Computed values

According to DFT-PBEsol, Zn and Mo co-doped wurtzite GaN (25% and 8.33% of cation sites, respectively) (stress-free, one quasi-random Ga32Zn12Mo4N48 cell) (remark: not checked against measurements) has a lattice constant a of 3.220 Å and a lattice constant c of 5.225 Å. At the r2SCAN+rVV10 level, rutile-phase TiO2 ((100) film strained 25% of the way to the lattice of SnO2, space group Pnn2, the ideal rutile cell's axes) (remark: not checked against measurements) shows a lattice constant a of 4.508 Å, a lattice constant b of 4.625 Å, a lattice constant c of 3.013 Å and a volume per formula unit of 31.41 Å³. At the DFT-PBEsol level, wurtzite ZnO with Li on 16.7% of the cation sites and B on 16.7% of the cation sites (stress-free, one quasi-random Zn32Li8B8O48 cell) (remark: not checked against measurements) shows a lattice constant a of 3.137 Å and a lattice constant c of 5.030 Å. At the DFT (LDA) level, polar orthorhombic (Pca21) Hf0.5Zr0.5O2 ((111) film at +3% biaxial strain, one quasi-random Hf16Zr16O64 cell) (remark: not checked against measurements) shows a lattice constant a of 5.266 Å, a lattice constant b of 5.061 Å and a lattice constant c of 5.061 Å. According to DFT (LDA), a (100) superlattice of rutile TiO2 and ZrO2 (5 and 1 cation planes in turn, stress-free, space group P2, the ideal rutile cell's axes) (remark: not checked against measurements; the rutile cell can't hold a distortion that may lower it; its symmetry isn't settled) has a lattice constant a of 4.598 Å, a lattice constant b of 4.586 Å, a lattice constant c of 2.978 Å, a volume per formula unit of 31.39 Å³ and a largest deviation of a cell angle from 90° of 0.1 degrees. At the DFT-PBEsol level, B1 niobium carbide shows a lattice constant a of 4.4497 Å. Measurements on NbC (Fm-3m) find a = 4.46 Å (fcc). According to DFT (r2SCAN), YRu2P2 [I4/mmm] has a lattice constant a of 4.032 Å and a lattice constant c of 9.568 Å. At the DFT (LDA) level, layered hexagonal (held flat) AlN with Ga on 83.3% of the cation sites (stress-free, one quasi-random Ga40Al8N48 cell) shows a lattice constant a of 3.277 Å and a lattice constant c of 4.586 Å. According to DFT (LDA), polar orthorhombic (Pca21) ZrO2 with Ti on 6.25% of the cation sites ((111) film at +2% biaxial strain, one quasi-random Zr30Ti2O64 cell) (remark: not checked against measurements) has a lattice constant a of 5.255 Å, a lattice constant b of 5.032 Å and a lattice constant c of 5.040 Å. According to DFT-PBEsol, Ca and Hf co-doped wurtzite AlN (16.7% and 16.7% of cation sites, respectively) ((0001) film at 0% biaxial strain, one quasi-random Al32Ca8Hf8N48 cell) (remark: not checked against measurements) has a lattice constant a of 3.303 Å and a lattice constant c of 5.135 Å. At the DFT (LDA) level, Mg/F co-substituted rutile TiO2 (1 Ti-site Mg and 2 O-site F per 8 f.u.) (lowest arrangement found, stress-free, space group C2/m, the ideal rutile cell's axes a ≤ b) (remark: not checked against measurements) shows a lattice constant a of 4.576 Å, a lattice constant b of 4.576 Å, a lattice constant c of 2.930 Å, a volume per formula unit of 30.67 Å³ and a largest deviation of a cell angle from 90° of 1.2 degrees. At the DFT-PBEsol level, a (111)-oriented SrTiO3/BaZrO3 perovskite superlattice (3 and 1 cation planes in turn, stress-free, space group P1, pseudocubic axes a ≤ b ≤ c) (remark: not checked against measurements; its symmetry isn't settled) shows a lattice constant a of 3.966 Å, a lattice constant b of 3.968 Å, a lattice constant c of 3.968 Å, a volume per formula unit of 62.44 Å³, a mean bond angle at the anions that join octahedra of 170.6 degrees and a largest deviation of a cell angle from 90° of 0.1 degrees. According to DFT-PBEsol, layered hexagonal GaN doped with 16.7 cat% Gd, held flat (clamped to the wurtzite phase's (0001) plane at -1% biaxial strain, one quasi-random Ga40Gd8N48 cell) (remark: not checked against measurements) has a lattice constant a of 3.260 Å and a lattice constant c of 5.402 Å. According to DFT (r2SCAN), NaCl-type GaN with 33.3% Zn and 16.7% Nb substitution on the cation sublattice (stress-free, one quasi-random Ga24Zn16Nb8N48 cell) (remark: not checked against measurements) has a lattice constant a of 4.317 Å. At the DFT-PBEsol level, layered hexagonal Al0.75Sc0.25N doped with 8.33 cat% Y, held flat (clamped to the wurtzite phase's (0001) plane at +2% biaxial strain, one quasi-random Al32Sc12Y4N48 cell) (remark: not checked against measurements) shows a lattice constant a of 3.356 Å and a lattice constant c of 4.447 Å. At the DFT-PBEsol level, ZrO2 (polar orthorhombic Pca2₁) doped with Ni on 6.25% of the cation sublattice and charge-balanced by vacancies on 3.12% of O sites (stress-free, one quasi-random Zr30Ni2O62 cell) (remark: not checked against measurements) shows a lattice constant a of 5.232 Å, a lattice constant b of 5.049 Å and a lattice constant c of 5.082 Å. At the r2SCAN+rVV10 level, rutile TiO2 with 2 Nd for Ti and 1 O vacancy in 12 formula units (lowest arrangement found, stress-free, space group P1, the ideal rutile cell's axes a ≤ b) (remark: not checked against measurements; the rutile cell is partly reconstructed; the rutile cell can't hold a distortion that may lower it) shows a lattice constant a of 4.528 Å, a lattice constant b of 4.653 Å, a lattice constant c of 3.152 Å, a volume per formula unit of 33.04 Å³ and a largest deviation of a cell angle from 90° of 4.1 degrees. At the DFT (r2SCAN) level, Heusler ScCu2Ga [No. 225] shows a lattice constant a of 6.132 Å. Experimentally, it has a = 6.158 Å (diffraction). At the RPBE level, Zr2Ag [No. 139] shows a lattice constant a of 3.282 Å and a lattice constant c of 12.290 Å. As measured, it has a = 3.246, c = 12.004 Å (diffraction). At the DFT (r2SCAN) level, polar orthorhombic (Pca21) ZrO2 with La on 6.25% of the cation sites and Ta on 6.25% of the cation sites ((001) film at 0% biaxial strain, one quasi-random Zr28La2Ta2O64 cell) (remark: not checked against measurements) shows a lattice constant a of 5.309 Å, a lattice constant b of 5.108 Å and a lattice constant c of 5.131 Å. According to DFT (LDA), layered hexagonal Al0.75Sc0.25N doped with 16.7 cat% Ga, held flat (clamped to the wurtzite phase's (0001) plane at +2% biaxial strain, one quasi-random Al28Sc12Ga8N48 cell) (remark: not checked against measurements) has a lattice constant a of 3.271 Å and a lattice constant c of 4.401 Å. At the DFT (LDA) level, layered hexagonal AlN doped with 8.33 cat% Sc, held flat (stress-free, one quasi-random Al44Sc4N48 cell) shows a lattice constant a of 3.311 Å and a lattice constant c of 4.130 Å. At the hybrid DFT (HSE06) level, wurtzite GaN doped with 25% Nd on the cation sites (stress-free, one quasi-random Ga36Nd12N48 cell) (remark: not checked against measurements) shows a lattice constant a of 3.375 Å and a lattice constant c of 5.367 Å. According to r2SCAN+rVV10, a cell of 16 MgO formula units in the NaCl structure with 8 Be substituting for Mg (lowest arrangement found, stress-free, space group P1, pseudocubic axes a ≤ b ≤ c) (remark: not checked against measurements; the rock-salt cell is probably only metastable; the rock-salt cell is far from its ideal form) has a lattice constant a of 3.925 Å, a lattice constant b of 4.281 Å, a lattice constant c of 4.332 Å, a volume per formula unit of 18.19 Å³ and a largest deviation of a cell angle from 90° of 1.3 degrees. According to DFT-PBEsol, layered hexagonal (held flat) Al0.67Sc0.33N with Mg on 18.8% of the cation sites and compensating vacancies on 6.25% of the N sites (stress-free, one quasi-random Al23Sc16Mg9N45 cell) (remark: not checked against measurements) has a lattice constant a of 3.514 Å and a lattice constant c of 4.277 Å. At the DFT (LDA) level, layered hexagonal phase of GaN containing calcium at 4.17% and titanium at 4.17% of the cation sites, constrained to stay flat (stress-free, one quasi-random Ga44Ca2Ti2N48 cell) (remark: not checked against measurements) shows a lattice constant a of 3.315 Å and a lattice constant c of 4.627 Å. At the DFT-PBEsol level, anatase TiO2 with 1 La for Ti and 1 Sb for Ti in 8 formula units (lowest arrangement found, stress-free, space group P1, the ideal anatase cell's axes a ≤ b) (remark: not checked against measurements) shows a lattice constant a of 3.780 Å, a lattice constant b of 3.865 Å, a lattice constant c of 10.432 Å, a volume per formula unit of 38.10 Å³ and a largest deviation of a cell angle from 90° of 0.7 degrees. According to DFT-PBEsol, Hf0.5Zr0.5O2 (polar orthorhombic Pca2₁) doped with Co on 3.12% of the cation sublattice and charge-balanced by vacancies on 1.56% of O sites (stress-free, one quasi-random Zr16Hf15CoO63 cell) (remark: not checked against measurements) has a lattice constant a of 5.235 Å, a lattice constant b of 5.031 Å and a lattice constant c of 5.066 Å. At the DFT (r2SCAN) level, wurtzite Al0.67Sc0.33N doped with 8.33% Y on the cation sites ((0001) film at +2% biaxial strain, one quasi-random Al28Sc16Y4N48 cell) (remark: not checked against measurements) shows a lattice constant a of 3.395 Å and a lattice constant c of 4.900 Å. According to r2SCAN+rVV10, layered hexagonal phase of GaN containing magnesium at 16.7% and silicon at 16.7% of the cation sites, constrained to stay flat (stress-free, one quasi-random Ga32Mg8Si8N48 cell) (remark: not checked against measurements) has a lattice constant a of 3.309 Å and a lattice constant c of 4.524 Å. According to DFT-PBEsol, ZrO2 (polar orthorhombic Pca2₁) doped with Dy on 6.25% of the cation sublattice and charge-balanced by vacancies on 1.56% of O sites (stress-free, one quasi-random Zr30Dy2O63 cell) (remark: not checked against measurements) has a lattice constant a of 5.268 Å, a lattice constant b of 5.067 Å and a lattice constant c of 5.100 Å. According to r2SCAN+rVV10, the 180° DW on (10-10) in wurtzite-type Ga0.870Sc0.130N (the zigzag inversion boundary IDB*, one random arrangement of 216 sites) has a lattice constant a (of a single domain) of 3.221 Å and a lattice constant c (of a single domain) of 5.196 Å.